Computed values

trigonal PtTiZrS6 [#156]
functional: rVV10
volume: 21 Å³/atom

Hf3CN2 [P-62m]
functional: TM
volume: 12 Å³/atom

rhombohedral Al2In2P3Sb [#160]
functional: DFT-LDA
volume: 24 Å³/atom

orthorhombic PtIrW2 [#25]
functional: vdW-DF-cx
volume: 15 Å³/atom

trigonal HfY2N3 [#164]
functional: rev-vdW-DF2
volume: 13 Å³/atom

Ag2Ge4Sb5As [Cm]
functional: DFT (r2SCAN)
volume: 29 Å³/atom

tetragonal CuW2Ta3 [#123]
functional: DFT (r2SCAN)
volume: 16 Å³/atom

tetragonal Bi4GaIn3 [#115]
functional: hybrid DFT (HSE06)
volume: 37 Å³/atom

tetragonal WMoO5 [#107]
functional: DFT (r2SCAN)
volume: 18 Å³/atom

cubic Al4N3P [#215], ε_biax = +2.25% in the (001) plane
functional: DFT (PBEsol)
volume: 13 Å³/atom

monoclinic NbLuSe4 [#13]
functional: hybrid DFT (HSE06)
volume: 24 Å³/atom

tetragonal In4NP2As [#115]
functional: DFT (r2SCAN)
volume: 23 Å³/atom

trigonal In3NPAs [#156], at 4 GPa
functional: DFT (PBEsol)
volume: 22 Å³/atom

half-Heusler MgLiAs
functional: DFT (PBEsol)
volume: 19 Å³/atom

ringwoodite (Mg2SiO4)
functional: SCAN+rVV10
volume: 9 Å³/atom
expt.: volume = 9.36 Å³/atom (diffraction)

rock-salt SrO
functional: rigid-ion Morse (force field)
volume: 17 Å³/atom
expt.: volume = 17.01 Å³/atom (diffraction)